formula  space group  case  observed  theory  remark  result
Sr4Zn  I4/m  -  -  optB88-vdW  -  near-Fermi-level density of states (DOS, window half-width ≈ 0.2 eV) 1.170 states/eV per atom
tetragonal PdRhIn2  No. 123  -  -  PBEsol  -  ρ(300 K) 15 uOhm cm
tetragonal Zr4Zn3In  No. 123  at the lattice parameters of Zr4Au3In  -  r2SCAN  -  near-Fermi-level density of states (DOS, window half-width ≈ 0.2 eV) 0.838 states/eV per atom
AlGaPBi  Cc  -  -  MS2  doubtful: it includes the strain energy of another functional's geometry  formation energy referenced to the I-42d phases of Al2PBi and Ga2PBi 1.924 meV atom⁻¹
tetragonal Ca4BiSeSI  No. 119  -  -  HISS+SOC  doubtful: the cell and its end members may not have kept one structure  formation energy referenced to the I4/mmm phases of Ca4BiSe2I and Ca4BiS2I -2.320 meV atom⁻¹
tetragonal PdCu4  No. 87  -  -  LDA  -  calculated bandgap 0.0 eV
cubic Dy2CuAu  No. 225  shear strain of +3% between the [110] and [001] directions  -  WC  -  calculated bandgap 0.0 eV
Ti5Te  Cmmm  at 4 GPa  -  HSE06  -  atomic volume 17 A^3/atom
hexagonal Sc2SbS  No. 187  -  -  r2SCAN  -  ΔE_f -1.5 eV atom⁻¹
trigonal NaHf2N3  No. 164  -  -  HSE06  without LO-TO splitting  highest-frequency Γ mode without LO–TO splitting 658 cm⁻¹
rhombohedral InGa2BP4  No. 160  +1% equibiaxial strain in (0001), other strain components zero  -  r2SCAN  -  strain-induced change in total energy 2.432 meV atom⁻¹; direction-averaged in-plane stress σ_ip (positive for tension) 1.963 GPa
CaSnO3  Cmcm  +2% uniaxial strain along [100]  unstrained CaSnO3 (Pm-3m): volume = 10.97 Å³/atom (diffraction)  PBEsol  -  atomic volume 12 A^3/atom
orthorhombic TiW3  No. 63  -  -  PET-OMat-S (machine-learned potential)  -  ΔE_f 0.0 eV atom⁻¹
cubic MgYAuAg  No. 216  -  -  PBEsol  -  stiffness matrix element C44 22.85 GPa; Poisson's ratio (Hill) 0.387; longitudinal acoustic velocity (polycrystalline average) 3.623 km s⁻¹; polycrystalline shear wave velocity 1.558 km s⁻¹; θ_D from the mean sound velocity 192.6 K
BeLiVO4  I-4  +1.5% biaxial strain in the (100) plane  -  DD-RSH-CAM  -  calculated direct gap E_g,dir 7.535 eV
rhombohedral CdPbF6  No. 148  +3% (0001) biaxial strain  -  PET-MAD-S 1.6 (machine-learned potential)  -  atomic volume 16 A^3/atom
orthorhombic ordered Hg0.4Zn0.6S0.4Te0.6  No. 44  -  -  r2SCAN  -  atomic volume 27 A^3/atom
tetragonal BaScSb  No. 129  -  -  HSE12s+SOC  -  near-Fermi-level density of states (DOS, window half-width ≈ 0.2 eV) 0.736 states/eV per atom
tetragonal Rh2AgCu3  No. 123  -  -  HSE06  -  net magnetization 0.4 μ_B/atom
cubic Ta3Ag  No. 223  -  -  SevenNet-l3i5 (machine-learned potential)  without LO-TO splitting  highest-frequency Γ mode without LO–TO splitting 194 cm⁻¹
trigonal ordered Ga0.25In0.75As0.75Sb0.25  No. 156  -  -  SevenNet-0+D3(BJ) (machine-learned potential)  -  ΔE_f -0.1 eV atom⁻¹
cubic Sr4Ag  No. 221  -  -  r2SCAN  doubtful  near-Fermi-level density of states (DOS, window half-width ≈ 0.2 eV) 1.037 states/eV per atom
monoclinic Tl2MoO2S2  No. 15  -  -  r2SCAN  -  hole effective mass (harmonic mean over directions) 1.025 mₑ
rhombohedral Ga2Al3PBi4  No. 160  at the lattice parameters of Ga2Al3PSb4  -  OFR2  -  near-Fermi-level density of states (DOS, window half-width ≈ 0.2 eV) 0.041 states/eV per atom
AgAl5  P2/m  -  -  EAM (force field)  -  min. optical phonon freq. at Γ (imag. as negative) 79.99 cm⁻¹
tetragonal Y3Co2Ga  No. 123  -  -  SevenNet-l3i5 (machine-learned potential)  -  min. optical phonon freq. at Γ (imag. as negative) 16.59 cm⁻¹
WVSe3Te  P3m1  -  -  LDA+SOC  -  net magnetization 0.1 μ_B/atom
tetragonal RbBe4As3  No. 123  -  -  GAM  doubtful: the gap is so narrow that the bands may be inverted  hole effective mass (harmonic mean over directions) 0.191 mₑ
trigonal Ti2ZrS4Se2  No. 156  +0.5% (0001) biaxial strain  -  r²SCAN+D3(BJ)  without LO-TO splitting  highest-frequency Γ mode without LO–TO splitting 359 cm⁻¹
trigonal K3LuNb2O8  No. 164  -  -  r²SCAN+D3(BJ)-ATM  -  atomic volume 17 A^3/atom
trigonal Sn3Pb3Si2  No. 156  -  -  r2SCAN  -  ΔE_f 0.2 eV atom⁻¹
YTlSnI6  P312  -  -  MS-PBEl  doubtful  hole effective mass (harmonic mean over directions) 4.204 mₑ